First-principles data

monoclinic CuInO [No. 15] | r2SCAN | shortest In–X distance (X in the first shell) 2.354 Å | longest center-to-vertex distance in the In coordination polyhedron 2.396 Å
trigonal In₅Cu₂Ag₅ [No. 156] | LDA (remark: doubtful: it includes the strain energy of another functional's geometry) | enthalpy of formation 0.1 eV/atom
monoclinic ordered MoS₀.₇₅Te₁.₂₅ [No. 6], +3% biaxial strain in the (001) plane | r²SCAN+rVV10 | electronic DOS in a window of about ±0.4 eV centered on the Fermi energy 0.359 states/eV per atom
tetragonal CuCdCl₄ [No. 82] | MACE-MPA-0 (machine-learned potential) | elastic tensor component C44 4.57 GPa
orthorhombic ordered Hf₀.₂₅Zr₀.₅Ti₀.₂₅O₂ [No. 21], +1.6% uniaxial strain along [001], other dimensions held | PET-OMat-S (machine-learned potential) | lowest zone-center optical phonon frequency (negative if imaginary) 105.5 cm-1
rhodochrosite (MnCO3) [R-3c] | PBEsol (remark: not the ground state) | ρ_calc 3.776 g cm⁻³ | mean nearest-neighbor separation 1.469 Å | a-axis lattice constant 4.759 Å | lattice parameter c 15.46 Å | Mn-site bond length averaged over the 6 nearest neighbours 2.174 Å; vs measured: density = 3.7 g/cm³ (rhombohedral, single crystal), a = 4.768, c = 15.635 Å (rhodochrosite, single crystal, X-ray diffraction)
tetragonal SnTi₂SrO₆ [No. 123] | SevenNet-l3i5 (machine-learned potential) | enthalpy of formation -2.7 eV/atom
SnSi3Ge4 [P3m1], +2.4% biaxial strain in the (0001) plane | MACE-MPA-0 (machine-learned potential) | elastic strain energy 11.08 meV per atom | average in-plane stress (tensile positive) 3.026 GPa
trigonal TiO₂ [No. 152], +0.5% uniaxial strain along [0001] | WC (remark: doubtful: the cells may differ in a second way, such as a distortion that only some of them made, so their differences needn't come from the stated change) | conduction-band effective mass 1.48 m_e; vs measured: unstrained TiO2 (anatase, I41/amd): electron mass = 1 m_e (approximate)
rock-salt InN | PBEsol | mean atomic volume 13 A^3/atom; vs measured: InN (P63mc): volume = 15.39 Å³/atom (diffraction)
C11b MoGe₂, +3.6% shear strain between [100] and [001] | r2SCAN | mean nearest-neighbor separation 2.657 Å | shortest Mo–X distance (X in the first shell) 2.668 Å | longest center-to-vertex distance in the Mo coordination polyhedron 2.772 Å
hexagonal In₂SrSbP [No. 186], +1% uniaxial strain along [0001] | rev-vdW-DF2 | elastic strain energy 0.596 meV per atom | longitudinal stress in uniaxial tension (+) or compression (−) 0.633 GPa
Sr2TiRuO6 [P4/mmm] | PBEsol | electronic DOS in a window of about ±0.2 eV centered on the Fermi energy 0.362 states/eV per atom | spin polarisation near the Fermi level 16.57 % | highest spin moment of any atom 0.367 Bohr magnetons
SnSi5Ge6 [P-4m2] | PET-OMAD-S (machine-learned potential) | incompressibility 70 GPa
trigonal Ge₄Si₅C₃ [No. 156], at 4 GPa | PBE (remark: doubtful) | electronic DOS in a window of about ±0.4 eV centered on the Fermi energy 0.144 states/eV per atom
trigonal AlScTe₃ [No. 156] | LDA | mean atomic volume 30 A^3/atom
LiBiWO6 [Imma] | PBEsol | mean atomic volume 16 A^3/atom
trigonal ordered Mg₀.₅Zn₀.₅O [No. 156], +0.8% biaxial strain in the (0001) plane | PBE | mean atomic volume 12 A^3/atom
tetragonal HfLi₅NAs₂ [No. 123] | r2SCAN | calculated electronic band gap 0.0 eV
tetragonal Co₃Ru₃MoTi [No. 99], at 6 GPa | r2SCAN | mean atomic volume 12 A^3/atom
rhombohedral Fe₂NF [No. 166] | PBEsol | net magnetization 0.7 μ_B/atom
tetragonal PbCu₂PAs [No. 99] | PET-OMat-S (machine-learned potential) | enthalpy of formation 0.1 eV/atom
trigonal Al₅Cu [No. 164] | PBEsol | ρ_calc 3.592 g cm⁻³ | mean nearest-neighbor separation 2.696 Å | a-axis lattice constant 2.809 Å | lattice parameter c 26.86 Å | Cu-site bond length averaged over the 12 nearest neighbours 2.696 Å
cubic perovskite BaMoO3 [Pm-3m] | SCAN | mean atomic volume 13 A^3/atom
hexagonal AlB₅N₆ [No. 189] | PBE+D3 | mean atomic volume 10 A^3/atom
Ga3PAs2 [I-4m2] | r2SCAN | mean atomic volume 22 A^3/atom
GeSe, two-dimensional crystal, on the lattice of GeS | PBEsol | electron affinity (EA) 3.5 eV
hexagonal CeLaBr₆ [No. 174], +3% uniaxial strain along [0001] | r2SCAN | net magnetization 0.1 μ_B/atom
orthorhombic InPtLaSi₂ [No. 25], -1% uniaxial strain along [100] | PET-OMat-S (machine-learned potential) | mean atomic volume 20 A^3/atom
AlGaBi2 [P-4m2] | PBEsol | enthalpy of formation 0.1 eV/atom
BaPbZr2O6 [Pmm2] | PBE (remark: doubtful) | hole eff. mass (directional harmonic avg.) 1.741 m_e
RhCuAl2 [Fm-3m] | PET-OMat-S (machine-learned potential) | shear modulus (VRH average) 51.01 GPa | VRH Young's modulus 137.6 GPa | elastic tensor component C11 178.8 GPa | elastic tensor component C12 138.0 GPa | elastic tensor component C44 92.58 GPa | νH 0.349